DFT results

compound; symmetry; case; method; remark; top optical phonon [cm⁻¹]; experiment
hcp Ti; -; +2.4% biaxial strain in the (0001) plane; GGA-PBEsol; without LO-TO splitting; 220; -
Pb2Ge; Fm-3m; -; GGA-PBEsol; without LO-TO splitting; 112; -
ordered PbSe0.5Te0.5; P4mm; -; MACE-MPA-0 (machine-learned potential); without LO-TO splitting; 100; -
NiPd; Pm-3m; -; EAM (force field); without LO-TO splitting; 218; -
ordered Cd0.5Hg0.5S; P-4m2; -; GGA-PBEsol; without LO-TO splitting; 280; -
ordered W0.5Mo0.5S2; P-6m2; +2.4% uniaxial strain along [0001]; PBE+D3(BJ); without LO-TO splitting; 466; -
cristobalite-type BPO4; -; -; AM05; without LO-TO splitting; 1109; -
CsPbCl2Br; P4/mmm; -; GGA-PBE; without LO-TO splitting; 100; -
HfSiO4; Cmmm; on the lattice of GeSiO4; CHGNet 0.3.0 (machine-learned potential); without LO-TO splitting; 1036; unstrained HfSiO4 (I41/amd): highest zone-centre phonon 1022 cm⁻¹ (powder, Raman spectroscopy)
alpha-LiAlO2; R-3m; +0.5% uniaxial strain along [0001]; rigid-ion Morse (force field); without LO-TO splitting; 845; -
YAl3Ga2N6; P3m1; -2.4% biaxial strain in the (0001) plane; GGA-PBEsol; without LO-TO splitting; 772; -
TiN; -; +3% biaxial strain in the (110) plane, other dimensions held; GFN1-xTB (tight binding); without LO-TO splitting; 248; -
Ir4GeSi; R-3m; -; MACE-MPA-0 (machine-learned potential); without LO-TO splitting; 348; -
hcp Mg; P63/mmc; -; EAM (force field); without LO-TO splitting; 321; highest zone-centre phonon 7.23 THz (hcp, 290 K, Γ3+ mode, from force-constant fit to measured phonon data)
CuAlO2; I-42d; -; SevenNet-l3i5 (machine-learned potential); without LO-TO splitting; 718; CuAlO2 (delafossite, R-3m): highest zone-centre phonon 767 cm⁻¹ (powder, Raman spectroscopy)
ScInO3; P63/mmc; -; r²SCAN; without LO-TO splitting; 652; -
HfSi4C3Ge2; I-4m2; -; GFN1-xTB (tight binding); "doubtful: it relaxed to a cell whose proportions differ from the given one's by over 8%; without LO-TO splitting"; 689; -
SbSBr; Pnma; +0.75% biaxial strain in the (001) plane; PBE+D3(BJ); without LO-TO splitting; 314; -
tetragonal SiS2; -; -; GGA-PBEsol; without LO-TO splitting; 541; SiS2 (bulk chain structure of edge-sharing tetrahedra, Ibam): highest zone-centre phonon 630 cm⁻¹ (Raman)
NbVTi2Si4; Pmmm; -; PET-MAD-S 1.6 (machine-learned potential); without LO-TO splitting; 422; -
Pt2Ru3; I4/mmm; -; SevenNet-0 (machine-learned potential); without LO-TO splitting; 172; -
AuLi; P63/mmc; on the lattice of AuSn; GGA-PBE; without LO-TO splitting; 229; -
rock-salt AgBr; Fm-3m; -1% biaxial strain in the (111) plane; GFN1-xTB (tight binding); without LO-TO splitting; 70; unstrained AgBr (Fm-3m): highest zone-centre phonon 79 cm⁻¹ (290 K, far-infrared reflection)
rock-salt ZrC; Fm-3m; -; MACE-MPA-0 (machine-learned potential); without LO-TO splitting; 359; zone-centre TO phonon 13 THz (zone-centre optical mode, TO and LO not distinguished)
Al2PSb; P-4m2; +2.4% uniaxial strain along [100]; PBE+D3; without LO-TO splitting; 380; -
Li2PbSn; P4/mmm; +1.5% uniaxial strain along [110]; vdW-DF-cx; without LO-TO splitting; 314; -
Ta3IrO8; P2/m; -; PET-OMat-S (machine-learned potential); without LO-TO splitting; 716; -
B3 ZnO; -; +1% biaxial strain in the (111) plane; GGA-PBE; without LO-TO splitting; 354; unstrained ZnO (P63mc): highest zone-centre phonon 551.7 cm⁻¹ (single crystal, 10 K, inelastic neutron scattering)
Si; Ia-3; +1.5% biaxial strain in the (001) plane; PET-MAD-S 1.6 (machine-learned potential); without LO-TO splitting; 440; unstrained Si (Fd-3m): highest zone-centre phonon 520.9 cm⁻¹ (Raman)
Li2AgSn; F-43m; -; PET-OMat-S (machine-learned potential); without LO-TO splitting; 318; -
Be3ZnO3Se; Pm; -; SevenNet-0 (machine-learned potential); without LO-TO splitting; 810; -
KLaTiO4; P4/nmm; -; MACE-MPA-0 (machine-learned potential); without LO-TO splitting; 855; -